Formation energy: calculated and measured

Magnéli phase Ti8O15. Experiment gives -7105 kJ/mol, or -3.2017 eV/atom (formation enthalpy, 298 K). Calculations give -3.056 eV/atom with SevenNet-0 (machine-learned potential), -3.268 eV/atom with r2SCAN+U, -3.3 eV/atom with r2SCAN and -3.174 eV/atom with HSE06.

Na4SiO4 (P-1). Measurements give -507.25 kcal/mol, or -2.4441 eV/atom (formation enthalpy, 298 K, crystalline, from the elements). Calculations give -2.141 eV/atom with HSE06, -2.278 eV/atom with r2SCAN, -2.071 eV/atom with PBE, -2.111 eV/atom with SevenNet-0 (machine-learned potential) and -2.092 eV/atom with PBEsol.

cubic Li3Bi (Fm-3m). Experiment gives -230 kJ/mol, or -0.6 eV/atom (formation enthalpy, 298 K, thermochemical tables), -232.3 kJ/mol, or -0.6019 eV/atom (formation enthalpy), -230 kJ/mol, or -0.596 eV/atom (formation enthalpy) and -234 kJ/mol, or -0.607 eV/atom (formation enthalpy). Calculations give -0.631 eV/atom with HSE06, -0.628 eV/atom with r2SCAN, -0.62 eV/atom with r2SCAN+rVV10, -0.57 eV/atom with PBEsol and -0.545 eV/atom with PBE.

LaOCl (P4/nmm). Measurements give -1011 kJ/mol, or -3.493 eV/atom (formation enthalpy). Calculations give -3.237 eV/atom with SevenNet-0 (machine-learned potential), -3.307 eV/atom with PBE+D3 and -3.269 eV/atom with PBEsol.

MnTe (P63/mmc). Experiment gives -111.3 kJ/mol, or -0.5768 eV/atom (formation enthalpy, NiAs type), -26.6 kcal/mol, or -0.577 eV/atom (formation enthalpy, 298 K, calorimetry), -108.7 kJ/mol, or -0.5633 eV/atom (formation enthalpy, 298 K) and -109.2 kJ/mol, or -0.5659 eV/atom (formation enthalpy, hexagonal, 298 K). Calculations give -0.064 eV/atom with PBEsol and -0.028 eV/atom with LDA.

Ba3(AsO4)2 (R-3m). Measurements give -3421.7 kJ/mol, or -2.728 eV/atom (formation enthalpy, 298.15 K) and -3421 kJ/mol, or -2.727 eV/atom (formation enthalpy, 298 K). Calculations give -2.524 eV/atom with r2SCAN, -2.317 eV/atom with SevenNet-0 (machine-learned potential), -2.367 eV/atom with PBEsol, -2.62 eV/atom with the RPA on formation and cohesion (on r2SCAN's orbitals) and -2.377 eV/atom with HSE06.

Ca2V2O7 (P-1). In the lab it is -3083 kJ/mol, or -2.905 eV/atom (formation enthalpy, 298 K, Kubaschewski's thermochemical tables) and -3083.4 kJ/mol, or -2.9052 eV/atom (formation enthalpy, 298 K). Calculations give -2.921 eV/atom with PBE+U, -2.861 eV/atom with HSE06, -2.919 eV/atom with HSEsol, -3.016 eV/atom with r2SCAN and -2.836 eV/atom with PBEsol.

CrB-type ZrNi. Experiment gives -101 kJ/mol, or -0.5234 eV/atom (formation enthalpy, 298 K, direct synthesis calorimetry). Calculations give -0.476 eV/atom with PBEsol, -0.456 eV/atom with r2SCAN, -0.519 eV/atom with optB88-vdW, -0.467 eV/atom with HSEsol and -0.445 eV/atom with HSE06.